{"formula": "BiSb3Se2Te4", "sg": "Cm, No. 8", "case": "(001) biaxial strain, ε = +0.8%", "xc": "PBEsol", "volume [Å³ per atom]": 30.8}
{"formula": "Co3Ni2Si10", "sg": "C2/m", "case": "-2.4% biaxial strain in the (001) plane", "xc": "PBE", "volume [Å³ per atom]": 12.6}
{"formula": "LiPO2", "sg": "P3m1", "xc": "r2SCAN+D3(BJ)", "volume [Å³ per atom]": 11.8}
{"formula": "ordered W0.5Mo0.5N", "sg": "P3m1, No. 156", "case": "(10-10) biaxial strain, ε = -1.5%", "xc": "PBE", "volume [Å³ per atom]": 11.7}
{"formula": "Mg4GeSiO8", "sg": "P3m1, No. 156", "case": "ε_[0001] = +1.6%, uniaxial", "xc": "rigid-ion Morse (force field)", "volume [Å³ per atom]": 11.2}
{"formula": "MnNi4Co5", "sg": "P3m1", "xc": "PBEsol", "volume [Å³ per atom]": 10.3}
{"formula": "ordered Cd0.5Zn0.5Te", "sg": "P3m1, No. 156", "xc": "PBEsol", "volume [Å³ per atom]": 30.8}
{"formula": "scandium orthoaluminate", "sg": "C2/m, No. 12", "measured": "ScAlO3 (Pnma): volume = 9.30 Å³/atom (293 K, diffraction)", "xc": "PET-OMat-S (machine-learned potential)", "volume [Å³ per atom]": 10.7}
{"formula": "tungsten diarsenide", "sg": "I4/mmm, No. 139", "xc": "r2SCAN+D3(BJ)", "volume [Å³ per atom]": 18.1}
{"formula": "Pb4SnSSe4", "sg": "I4mm, No. 107", "case": "ε_[100] = +1%, uniaxial", "xc": "rev-vdW-DF2", "volume [Å³ per atom]": 28.5}
{"formula": "GaCoTb", "sg": "Pnma, No. 62", "xc": "PBE", "volume [Å³ per atom]": 17.8}
{"formula": "FeMn2Na3O6", "sg": "P-1, No. 2", "xc": "PBE+U", "volume [Å³ per atom]": 11.2}
{"formula": "Ru2Lu2GeSi", "sg": "Pmn21, No. 31", "xc": "PBE", "volume [Å³ per atom]": 17.7}
{"formula": "MoSbI", "sg": "P-6m2", "case": "at 1.5 GPa", "xc": "LDA", "volume [Å³ per atom]": 22.3}
{"formula": "Y2Rb3P3", "sg": "R-3m, No. 166", "xc": "PBEsol", "volume [Å³ per atom]": 41.6}
{"formula": "B2NP", "sg": "Cm", "case": "-0.75% biaxial strain in the (001) plane", "xc": "PBEsol", "volume [Å³ per atom]": 8.5}
{"formula": "SnSi7Ge8", "sg": "P-4m2", "xc": "PBE", "volume [Å³ per atom]": 22.9}
{"formula": "Ni7PtCo2Fe2", "sg": "Pmm2, No. 25", "case": "(001) biaxial strain, ε = +4.5%", "xc": "PET-OMat-S (machine-learned potential)", "volume [Å³ per atom]": 11.7}
{"formula": "titanium disulphide", "sg": "P63mc, No. 186", "measured": "TiS2 (C2/m): volume = 39.12 Å³/atom (diffraction)", "xc": "optB88-vdW", "volume [Å³ per atom]": 19.6}
{"formula": "AlGa2BP4", "sg": "Pm, No. 6", "xc": "PET-OMat-S+D3(BJ) (machine-learned potential)", "volume [Å³ per atom]": 17.8}
{"formula": "BiFe", "sg": "Cmcm, No. 63", "xc": "MACE-MPA-0 (machine-learned potential)", "remark": "not the ground state; doubtful: it relaxed to a cell whose proportions differ from the given one's by over 8%", "volume [Å³ per atom]": 21.2}
{"formula": "Ba2SrTi3O9", "sg": "P3m1", "xc": "SevenNet-l3i5 (machine-learned potential)", "volume [Å³ per atom]": 13.1}
{"formula": "AlB2-type magnesium diboride", "sg": "P6/mmm, No. 191", "case": "at 3 GPa", "measured": "MgB2 (P6/mmm) at ambient pressure: volume = 9.68 Å³/atom (diffraction)", "xc": "PBE", "volume [Å³ per atom]": 9.4}
{"formula": "Ag", "sg": "Fm-3m", "case": "at 1.5 GPa", "measured": "Ag (Fm-3m) at ambient pressure: volume = 17.05 Å³/atom (293 K, diffraction)", "xc": "PET-MAD-S 1.6 (machine-learned potential)", "volume [Å³ per atom]": 17.2}